{"compound": "FeLiO₄Sb", "space_group": "#74", "method": "PBE+U", "cell length a [Å]": 6.076, "length of lattice vector b [Å]": 6.220, "c-axis lattice parameter [Å]": 9.004}
{"compound": "Li2ClBr", "space_group": "P3m1", "system": "+2% biaxial strain in the (0001) plane", "method": "PBEsol", "cell length a [Å]": 4.089, "c-axis lattice parameter [Å]": 6.253, "ρ_calc [g/cc]": 2.371, "average nearest-neighbour interatomic distance [Å]": 2.401, "minimum distance from Cl to its nearest neighbors [Å]": 2.345, "longest Cl bond length in the first coordination shell [Å]": 2.425}
{"compound": "W3MoSe5Te3", "space_group": "P3m1", "method": "rev-vdW-DF2", "cell length a [Å]": 3.386, "c-axis lattice parameter [Å]": 26.95, "ρ_calc [g/cc]": 8.841, "average nearest-neighbour interatomic distance [Å]": 2.611}
{"compound": "Li2PdIn", "space_group": "F-43m", "system": "+1.5% uniaxial strain along [111]", "method": "PBEsol", "cell length a [Å]": 6.321, "ρ_calc [g/cc]": 6.185, "average nearest-neighbour interatomic distance [Å]": 2.723, "minimum distance from Pd to its nearest neighbors [Å]": 2.721, "longest Pd bond length in the first coordination shell [Å]": 2.785, "mean lateral strain ε_lat [%]": -0.374}
{"compound": "O₈P₂Zn₃", "space_group": "#15", "system": "+0.8% uniaxial strain along [010]", "method": "PBE", "cell length a [Å]": 8.323, "length of lattice vector b [Å]": 5.708, "c-axis lattice parameter [Å]": 15.56, "ρ_calc [g/cc]": 3.581, "average nearest-neighbour interatomic distance [Å]": 1.637, "minimum distance from Zn to its nearest neighbors [Å]": 1.920, "measured": "O8P2Zn3 (C2/c): a = 8.14, b = 5.63, c = 15.04 Å (on the paper's own axes); unstrained O8P2Zn3 (monoclinic, C2/c): density = 3.83 g/cm³"}
{"compound": "CoNi3GeSi3", "space_group": "Pm", "system": "at 6 GPa", "method": "PBEsol", "cell length a [Å]": 5.155, "length of lattice vector b [Å]": 3.221, "c-axis lattice parameter [Å]": 5.622, "ρ_calc [g/cc]": 6.971, "average nearest-neighbour interatomic distance [Å]": 2.255, "minimum distance from Ge to its nearest neighbors [Å]": 2.292}
{"compound": "W3MoS8", "space_group": "P-6m2", "system": "+4.5% biaxial strain in the (0001) plane", "method": "PBE+D3(BJ)", "cell length a [Å]": 3.293, "c-axis lattice parameter [Å]": 23.89, "ρ_calc [g/cc]": 6.690, "average nearest-neighbour interatomic distance [Å]": 2.438, "minimum distance from Mo to its nearest neighbors [Å]": 2.435, "longest Mo bond length in the first coordination shell [Å]": 2.435}
{"compound": "Au₂CuInSn₄", "space_group": "#10", "method": "r²SCAN", "cell length a [Å]": 5.491, "length of lattice vector b [Å]": 4.375, "c-axis lattice parameter [Å]": 7.781, "ρ_calc [g/cc]": 9.307, "average nearest-neighbour interatomic distance [Å]": 2.715, "lattice parameter β (conventional cell) [°]": 91.80}
{"compound": "CHfNV", "space_group": "#160", "method": "PBEsol", "cell length a [Å]": 3.076, "c-axis lattice parameter [Å]": 14.93, "ρ_calc [g/cc]": 10.40, "average nearest-neighbour interatomic distance [Å]": 2.136}
{"compound": "orthorhombic As₂Ni₃O₈", "method": "PBE+U", "cell length a [Å]": 6.016, "length of lattice vector b [Å]": 11.39, "c-axis lattice parameter [Å]": 8.276, "measured": "a = 5.943, b = 11.263, c = 8.164 Å (diffraction, on the paper's own axes)"}
{"compound": "AuInSn₃", "space_group": "#9", "system": "-0.5% uniaxial strain along [001]", "method": "r²SCAN", "cell length a [Å]": 11.71, "length of lattice vector b [Å]": 6.561, "c-axis lattice parameter [Å]": 6.559, "ρ_calc [g/cc]": 8.807, "average nearest-neighbour interatomic distance [Å]": 2.873, "minimum distance from Sn to its nearest neighbors [Å]": 2.856}
{"compound": "NiSi", "space_group": "#59", "system": "+1.2% uniaxial strain along [010]", "method": "PBE", "cell length a [Å]": 2.998, "length of lattice vector b [Å]": 3.311, "c-axis lattice parameter [Å]": 4.716, "ρ_calc [g/cc]": 6.155, "average nearest-neighbour interatomic distance [Å]": 2.355, "minimum distance from Si to its nearest neighbors [Å]": 2.355, "measured": "NiSi (Pmmn): a = 3.021 Å (synchrotron powder XRD, on the paper's own axes); unstrained NiSi (orthorhombic, Pnma): density = 5.97 g/cm³ (calculated from X-ray lattice constants)"}
{"compound": "PtTa2P3F3", "space_group": "Cm", "method": "PBE+D3(BJ)", "cell length a [Å]": 12.43, "length of lattice vector b [Å]": 2.744, "c-axis lattice parameter [Å]": 9.362, "ρ_calc [g/cc]": 8.121, "average nearest-neighbour interatomic distance [Å]": 2.195, "lattice parameter β (conventional cell) [°]": 115.1}
{"compound": "AlC₂Ta₃ MAX phase", "system": "-2.25% biaxial strain in the (0001) plane", "method": "PBE", "cell length a [Å]": 3.031, "c-axis lattice parameter [Å]": 19.56, "ρ_calc [g/cc]": 12.67, "average nearest-neighbour interatomic distance [Å]": 2.294, "minimum distance from Ta to its nearest neighbors [Å]": 2.175, "longest Ta bond length in the first coordination shell [Å]": 2.201, "measured": "unstrained AlC2Ta3 (P63/mmc): a = 3.09, c = 19.135 Å (293 K, diffraction), density = 12.2 g/cm³ (theoretical density from lattice parameters)"}
{"compound": "AlN", "space_group": "#194", "system": "at 2 GPa", "method": "rev-vdW-DF2", "cell length a [Å]": 3.115, "c-axis lattice parameter [Å]": 6.829, "ρ_calc [g/cc]": 2.373, "average nearest-neighbour interatomic distance [Å]": 1.798, "⟨d⟩ from the Al site to its 3 NNs [Å]": 1.798, "measured": "AlN (graphite-like (g-AlN), P63/mmc): a = 3.08 Å (film, few-monolayer epitaxial layer on nitrided Si(111)); AlN (phase not stated) at ambient pressure: density = 3.26 g/cm³ (298 K, hexagonal)"}
{"compound": "In2Ga3P2As3", "space_group": "Imm2", "system": "-1.5% uniaxial strain along [001]", "method": "PBEsol", "cell length a [Å]": 4.063, "length of lattice vector b [Å]": 4.084, "c-axis lattice parameter [Å]": 28.42, "ρ_calc [g/cc]": 5.110, "average nearest-neighbour interatomic distance [Å]": 2.446, "minimum distance from Ga to its nearest neighbors [Å]": 2.394}
{"compound": "HfS₂Se₂V", "system": "2D sheet, +1% uniaxial strain along a shortest lattice vector", "method": "PBEsol", "cell length a [Å]": 3.491, "length of lattice vector b [Å]": 5.991, "average nearest-neighbour interatomic distance [Å]": 2.449, "vertical distance between the top and bottom atoms [Å]": 3.087, "minimum distance from Hf to its nearest neighbors [Å]": 2.480, "longest Hf bond length in the first coordination shell [Å]": 2.659}
{"compound": "AlGa₂In₃N₆", "space_group": "#156", "system": "-0.5% uniaxial strain along [0001]", "method": "PBEsol", "cell length a [Å]": 3.338, "c-axis lattice parameter [Å]": 16.44, "ρ_calc [g/cc]": 6.230, "average nearest-neighbour interatomic distance [Å]": 2.001, "minimum distance from N to its nearest neighbors [Å]": 1.879, "longest N bond length in the first coordination shell [Å]": 2.164}
{"compound": "Li₃O₁₂V₄Y", "space_group": "#1", "method": "PBE+U", "cell length a [Å]": 6.379, "length of lattice vector b [Å]": 6.387, "c-axis lattice parameter [Å]": 6.390}
{"compound": "CoGeH3", "space_group": "Cmcm", "system": "at 4 GPa", "method": "rVV10", "cell length a [Å]": 3.139, "length of lattice vector b [Å]": 12.45, "c-axis lattice parameter [Å]": 4.450, "ρ_calc [g/cc]": 5.140, "average nearest-neighbour interatomic distance [Å]": 1.432, "⟨d⟩ from the Ge site to its 3 NNs [Å]": 2.245}
{"compound": "Cl₅La₂Na₂Sb", "space_group": "#139", "system": "at 8 GPa", "method": "PBE+D3(BJ)", "cell length a [Å]": 5.690, "c-axis lattice parameter [Å]": 16.44, "ρ_calc [g/cc]": 3.885, "average nearest-neighbour interatomic distance [Å]": 2.755, "minimum distance from Na to its nearest neighbors [Å]": 2.937, "longest Na bond length in the first coordination shell [Å]": 3.394}
{"compound": "IP₂S₄Sc", "space_group": "#123", "system": "at 4.5 GPa", "method": "r²SCAN", "cell length a [Å]": 4.386, "c-axis lattice parameter [Å]": 9.468, "ρ_calc [g/cc]": 3.300, "average nearest-neighbour interatomic distance [Å]": 2.360, "minimum distance from S to its nearest neighbors [Å]": 2.264, "longest S bond length in the first coordination shell [Å]": 2.264}
{"compound": "CdI2-type HfS₂", "system": "-0.5% biaxial strain in the (0001) plane", "method": "PBE+D3(BJ)", "cell length a [Å]": 3.580, "c-axis lattice parameter [Å]": 5.766, "ρ_calc [g/cc]": 6.293, "average nearest-neighbour interatomic distance [Å]": 2.532, "minimum distance from S to its nearest neighbors [Å]": 2.532, "longest S bond length in the first coordination shell [Å]": 2.532, "measured": "unstrained HfS2 (CdI2 type, P-3m1): a = 3.625, c = 5.846 Å; unstrained HfS2 (P-3m1): density = 6.03 g/cm³"}
{"compound": "galena (PbS)", "space_group": "Fm-3m", "method": "PBE", "cell length a [Å]": 6.009, "ρ_calc [g/cc]": 7.325, "average nearest-neighbour interatomic distance [Å]": 3.004, "minimum distance from Pb to its nearest neighbors [Å]": 3.004, "longest Pb bond length in the first coordination shell [Å]": 3.004, "measured": "a = 5.93 Å (powder X-ray diffraction), density = 7.5 g/cm³ (300 K)"}
{"compound": "Mo₂NbReS₈", "space_group": "#156", "system": "-3% biaxial strain in the (0001) plane", "method": "rev-vdW-DF2", "cell length a [Å]": 3.124, "c-axis lattice parameter [Å]": 24.44, "ρ_calc [g/cc]": 5.848, "average nearest-neighbour interatomic distance [Å]": 2.411, "minimum distance from Re to its nearest neighbors [Å]": 2.402, "longest Re bond length in the first coordination shell [Å]": 2.411}
{"compound": "AgCr₂F₉Pb", "space_group": "#15", "method": "PBE+U", "cell length a [Å]": 7.598, "length of lattice vector b [Å]": 12.52, "c-axis lattice parameter [Å]": 7.737, "lattice parameter β (conventional cell) [°]": 94.50}
{"compound": "MoTe₄W", "space_group": "#187", "system": "-2.4% biaxial strain in the (0001) plane", "method": "rev-vdW-DF2", "cell length a [Å]": 3.450, "c-axis lattice parameter [Å]": 14.27, "ρ_calc [g/cc]": 8.924, "average nearest-neighbour interatomic distance [Å]": 2.721, "minimum distance from W to its nearest neighbors [Å]": 2.724, "longest W bond length in the first coordination shell [Å]": 2.724}
{"compound": "PbSi2C2Sn", "space_group": "P3m1", "system": "-0.75% biaxial strain in the (0001) plane", "method": "rev-vdW-DF2", "cell length a [Å]": 3.131, "c-axis lattice parameter [Å]": 11.75, "ρ_calc [g/cc]": 6.758, "average nearest-neighbour interatomic distance [Å]": 2.113, "minimum distance from Pb to its nearest neighbors [Å]": 2.812, "longest Pb bond length in the first coordination shell [Å]": 3.131}
{"compound": "C₈Si₇Ti", "space_group": "#156", "system": "-1.5% biaxial strain in the (0001) plane", "method": "LDA", "cell length a [Å]": 3.037, "c-axis lattice parameter [Å]": 20.46, "ρ_calc [g/cc]": 3.460, "average nearest-neighbour interatomic distance [Å]": 1.868, "minimum distance from Ti to its nearest neighbors [Å]": 1.952, "longest Ti bond length in the first coordination shell [Å]": 2.043}
{"compound": "cubic PbTiO3", "space_group": "Pm-3m", "system": "at 8 GPa", "method": "PBE", "cell length a [Å]": 3.912, "ρ_calc [g/cc]": 8.408, "average nearest-neighbour interatomic distance [Å]": 2.118, "minimum distance from O to its nearest neighbors [Å]": 1.956, "longest O bond length in the first coordination shell [Å]": 1.956, "(V − V0)/V0 [%]": -4.139, "measured": "PbTiO3 (cubic perovskite, Pm-3m) at ambient pressure: a = 3.961 Å; PbTiO3 (tetragonal, P4mm) at ambient pressure: density = 7.94 g/cm³ (calculated from crystal structure)"}
{"compound": "Al₄AsP₃", "space_group": "#160", "system": "-2% uniaxial strain along [1-100]", "method": "PBE", "cell length a [Å]": 3.880, "c-axis lattice parameter [Å]": 38.66, "ρ_calc [g/cc]": 2.690, "average nearest-neighbour interatomic distance [Å]": 2.385, "minimum distance from P to its nearest neighbors [Å]": 2.379, "longest P bond length in the first coordination shell [Å]": 2.394}
{"compound": "SmCo2Zn", "space_group": "P63/mmc", "method": "PBE", "cell length a [Å]": 5.121, "c-axis lattice parameter [Å]": 16.84}